Within RPBE, C₅Hf₂Ta₂W (Imm2) (remark: doubtful: it includes the strain energy of another functional's geometry) is found to have an energy relative to the composition-weighted average of Ta₄WC₅ and Hf₄WC₅ in their Immm forms of -14.99 meV atom⁻¹.

Within PBE+D3(BJ), a sheet of Te₃Y (Cmcm) (number of layers: 1) (remark: doubtful) is found to have an energy of cleavage of 0.58 J/m2.

t-O₂Zr was studied in DFT (LDA), where its calculated lowest direct bandgap equals 4.029 eV. In experiments on O2Zr (tetragonal, P42/nmc), the smallest direct gap is 5.87 eV (film, nanostructure, 5 nm layers in Al2O3 nanolaminate, Al2O3 absorption subtracted, optical transmission and reflection).

Within DFT (LDA), Se₂SnZn (R3m) (remark: doubtful: the gap is so narrow that the bands may be inverted) is found to have a direction-averaged hole mass mh (harmonic mean) of 0.228 m_0.

A neutral W vacancy (site 1 of 2) in WMoN2 (P3m1) (32-atom cell) was studied in DFT-PBEsol, where its mean radial displacement of the defect's first coordination shell (positive outward) equals -0.009 Å and its largest displacement of a host atom equals 0.148 Å.

a wurtzite Si₀.₅Ge₀.₅(112̄0) slab (P6₃mc) (H-terminated 11.9 Å slab) was studied in MS2 (remark: doubtful: it includes the strain energy of another functional's geometry), where its surface energy referenced to the bulk and molecular H₂ equals 0.146 J/m2.

Hf2ZrMoPb2 (Immm) was studied in PET-MAD-S 1.6 (machine-learned potential) (remark: doubtful: it relaxed to a cell whose proportions differ from the given one's by over 8%), where its bulk modulus equals 103 GPa.

Within DFT-PBE, the point defect Ag_Ge (site 2 of 3) in GeO₂ (C2) (1/8 substitution) is found to have a mean distance between the dopant and its 4 nearest neighbours of 1.994 Å and a relative change in mean atomic volume of -5.544 %.

Within DFT (LDA), a neutral Te vacancy (site 3 of 4) in WMo3Te8 (Pmm2) (24-atom cell, from the pure elements) (remark: doubtful: it includes the strain energy of another functional's geometry) is found to have a formation enthalpy of 3.41 eV.

Within DFT-PBEsol, a GeO₄Ti(100) slab (Pmn2₁) (7.3 Å thick layer) is found to have a CBM depth below vacuum of 4.48 eV.

Within DFT-PBE, an ordered Mg₀.₅Zn₀.₅O(112̄0) slab (R3m) (4.9 Å thick layer) is found to have a surface formation energy of 1.12 J/m2.

an ordered HgSe₀.₄Te₀.₆(100) slab (C2) (15.4 Å thick layer) was studied in revPBE, where its CBM depth below vacuum equals 4.75 eV.

Within DFT (r2SCAN), Bi₃Sn₃Th₂ (R3̄m) is found to have a DOS within ~0.4 eV of EF of 0.557 states/eV per atom.

a STa(112̄0) slab (P6̄m2) (4.9 Å thick layer) was studied in DFT-PBE, where its work function Φ equals 3.68 eV.

SnZn3Hf4O12 (Im-3) was studied in DFT-PBE (remark: doubtful: it includes the strain energy of another functional's geometry), where its formation energy from the elements equals -2.58 eV per atom.

Within DFT (LDA), the point defect V_La⁰ in hexagonal La₂O₂S (30-atom supercell) (remark: doubtful: the moment doesn't fit the electron count, so bands are partly filled on this k-mesh) is found to have a total spin magnetic moment of the cell of 2.303 μ_B and a largest atomic spin magnetic moment of 0.193 μ_B.

Within WC, the point defect Cl_S (site 2 of 7) in Hf₄OS₇ (P1) (dopant: Cl, 7.14%) is found to have a calculated width of the largest electronic gap close to EF of 1.014 eV and a calculated E_LUMO − E_HOMO of 0.000 eV.

The point defect Rh_Ga⁰ in AsGa₂Rh₅ (Pbam) (32-atom supercell) was studied in DFT-PBEsol, where its DOS within ~0.4 eV of EF equals 0.730 states/eV per atom.

an ordered Mg₀.₇₅Zn₀.₂₅Se(112̄0) slab (R3̄m) (7.6 Å thick layer) was studied in DFT-PBEsol, where its surface formation energy equals 0.62 J/m2.

Within DFT-PBEsol, Co₃V (I4/mmm) is found to have a DOS within ~0.2 eV of EF of 1.131 states/eV per atom, an average vF of 2.364 10⁵ m/s, a spin polarization P close to the Fermi level of -25.76 % and a largest atomic spin magnetic moment of 0.998 μ_B.

The (100) surface of CoFe (Cmmm) (6.9 Å film) was studied in WC, where its DOS within ~0.2 eV of EF equals 1.077 states/eV per atom, its spin polarization P close to the Fermi level equals -73.87 % and its largest atomic spin magnetic moment equals 2.845 μ_B.

Within optB88-vdW, an Al₂As₃Ga(112̄0) slab (P3m1) (4.0 Å thick layer) is found to have a CBM depth below vacuum of 3.66 eV.

Within DFT-PBE, Ge₂O₈SiSn (Pmmm) is found to have a calculated band gap of 1.56 eV.

CoFeLi₂O₄ (R3̄m) was studied in DFT-PBEsol, where its cell parameter a equals 2.807 Å and its c-axis length equals 27.82 Å.

La₂SSb₂Te (P4/nmm) was studied in PBE+D3, where its calculated E_LUMO − E_HOMO equals 0.047 eV.

rhombohedral Bi₂Se₃ (R3̄m) was studied in PBE+D3(BJ), where its V/N equals 28.1 Å^3/atom. In experiments on Bi2Se3 (R-3m), the volume is 28.38 Å³/atom (diffraction).

Within DFT (r2SCAN), a sheet of AgI₄In (P2/m) (thickness of 2 layers) is found to have an ionization potential (IP) of 5.80 eV.

MnO₄Se (Cmcm) was studied in DFT (r2SCAN), where its largest atomic spin magnetic moment equals 4.556 μ_B. Measurements on it find an ordered moment of 4.76 μB (α, NiSO4 type, for Mn, 5 K, neutron diffraction).

Within revTPSS, a sheet of Ge3Sb6Se2STe9 (remark: doubtful: it includes the strain energy of another functional's geometry) is found to have an E_mix (reference: GeSb₂SeTe₃ and GeSb₂STe₃ sheets of the same type) of 1.797 meV atom⁻¹.

Within WC, a PdSi(001) slab (P2₁3) (9.8 Å thick layer) (remark: doubtful: it includes the strain energy of another functional's geometry) is found to have a surface formation energy of 0.94 J/m2.

Ge₃S₂Se₂Sn (Pm) was studied in DFT (LDA), where its direction-averaged hole mass mh (harmonic mean) equals 0.552 m_0.

Within DFT (LDA), a F₄MgSr(010) slab (Cmc2₁) (7.4 Å thick layer) is found to have an ionization potential (IP) of 8.11 eV.